- Cs3AuGe4 (Pmmn): r2SCAN theoretical density 5.00 g/cm^3, formation energy with respect to competing phases -54 meV/atom, cohesive energy 2.96 eV per atom
- stillwellite-type CaBPO5: r2SCAN average volume per atom 10.6 Å3/atom; vs lab value: volume 10.65 Å³/atom (diffraction)
- body-centered orthorhombic BeH2: r2SCAN formation enthalpy -0.09 eV per atom; vs lab value: BeH2 (phase not stated): formation enthalpy -4.6 kcal/mol (298.15 K)
- TlNiP3O9 (R3): r²SCAN+U average volume per atom 15.3 Å3/atom
- Y2FeAl3 (R-3m): r2SCAN largest local moment 2.82 μ_B, spontaneous magnetization 0.26 T, magnitude of the spin polarization at the Fermi level 3 %, ferromagnetic stabilization energy relative to the lowest competing magnetic order 4 meV per magnetic atom
- Zr4NbTe4 (I4/m): r²SCAN+DMFT at 600 K with a fixed double counting, paramagnetic DMFT gap in the paramagnetic phase 0.0 eV, DMFT mass renormalization 1.01, γ per formula unit (DMFT) 9.5 mJ/(mol K²), DMFT local moment μ_loc (instantaneous) 1.599 μ_B, DMFT persistent local moment 0.03 μ_B
- KWSbO6 (Ima2): r2SCAN theoretical density 5.35 g/cm^3, formation energy with respect to competing phases -27 meV/atom, cohesive energy 5.23 eV per atom; vs lab value: KWSbO6 (pyrochlore-related, Fd-3m): density 5.4886 g/cm³ (powder, calculated from X-ray cell)
- CeGa2H2 (P-3m1): r2SCAN (remark: the magnetic order is undecided) total magnetic moment per atom 0.00 μB per atom
- Sc2RuAu (Fm-3m): r2SCAN formation enthalpy -0.71 eV per atom
- Mn4SnSb3 (P-6m2): r2SCAN average volume per atom 21.4 Å3/atom
- HfMn (Pm-3m): r2SCAN largest local moment 3.29 μ_B, spontaneous magnetization 0.78 T, magnitude of the spin polarization at the Fermi level 59 %, ferromagnetic stabilization energy relative to the lowest competing magnetic order 4 meV per magnetic atom
- Ni5GeAs (P4/mmm): r2SCAN total magnetic moment per atom 0.00 μB per atom